First-principles data

In7PAs4Sb2 (space group R3m) / DFT-PBEsol / volume 30 Å³ per atom
trigonal Pb₃Sn₃Se₅Te (space group P3m1, No. 156) / DFT-PBEsol / volume 28 Å³ per atom
monoclinic Ag₃NiIr₂ (space group C2/m, No. 12) / r²SCAN+rVV10 / volume 15 Å³ per atom
tetragonal Ga₂InAg₃Se₆ (space group I4̄, No. 82) / DFT-PBEsol / volume 25 Å³ per atom
PtS2 (space group R-3m), at 8 GPa / vdW-DF2 / volume 21 Å³ per atom; vs experiment: PtS2 (P-3m1) at ambient pressure: volume 18.26 Å³/atom (diffraction)
cubic NbAlPb₂O₆ (space group Fm3̄m, No. 225) / vdW-DF2 / volume 13 Å³ per atom
rhombohedral Bi₂Sr₃Se₆ (space group R3̄m, No. 166), -1.2% strain applied along the [11̄00] axis / r²SCAN+D3(BJ) / volume 30 Å³ per atom
tetragonal MgCu₂Sr₂O₂Se₂ (space group I4/mmm, No. 139) / DFT-PBEsol / volume 16 Å³ per atom
tetragonal CSe₂ (carbon diselenide) (space group P4₂/mnm, No. 136), at 1 gigapascals / r²SCAN+D3(BJ) / volume 27 Å³ per atom
V3In (space group P63/mmc) / MACE-MPA-0 (machine-learned potential) / volume 16 Å³ per atom
BaIrGeO6 (space group P312), -1% biaxial strain in the (0001) plane / DFT-PBEsol (remark: doubtful) / volume 14 Å³ per atom
tetragonal AlY₄P₅ (space group I4/m, No. 87) / PET-OMAD-S (machine-learned potential) / volume 21 Å³ per atom
rhombohedral As₂SSe₂ (space group R3̄m, No. 166), at 2 gigapascals / CHGNet 0.3.0+D3(BJ) (machine-learned potential) / volume 21 Å³ per atom
monoclinic Hg₃Pb₃S₂Se₄ (space group Cm, No. 8) / SevenNet-l3i5 (machine-learned potential) / volume 33 Å³ per atom
monoclinic WMoZrO₈ (space group Cm, No. 8) / DFT-PBEsol / volume 17 Å³ per atom
β-mercury sulfide, -1.2% strain applied along the [111] axis / WC / volume 26 Å³ per atom; vs experiment: unstrained HgS (F-43m): volume 25.05 Å³/atom (diffraction)
PbSb2O6 (space group P-31m), at 5 GPa / DFT (r2SCAN) / volume 14 Å³ per atom; vs experiment: PbSb2O6 (P-31m) at ambient pressure: volume 14.54 Å³/atom (diffraction)
cubic W₅V₃ (space group Im3̄m, No. 229), +1.2% strain applied along the [111] axis / MACE-MPA-0 (machine-learned potential) / volume 15 Å³ per atom
tetragonal ZnCu₃Ni₄ (space group I4/mmm, No. 139) / DFT (r2SCAN) / volume 11 Å³ per atom
monoclinic NiHf₂Si₂ (space group C2/m, No. 12), under biaxial strain of -1.2% in the (001) plane / DFT-PBEsol / volume 15 Å³ per atom
monoclinic TiCs₂F₂Cl₄ (space group C2/m, No. 12) / PET-MAD-S 1.6 (machine-learned potential) / volume 29 Å³ per atom
trigonal Sn₃Cu₇Ni₂ (space group P3m1, No. 156), at 5 gigapascals / MACE-MPA-0 (machine-learned potential) / volume 14 Å³ per atom
orthorhombic Zn₅Ag (space group Cmmm, No. 65) / r²SCAN+rVV10 / volume 14 Å³ per atom
hexagonal Ag₃La₃Si₂Ge (space group P6̄2m, No. 189) / DFT (r2SCAN) / volume 23 Å³ per atom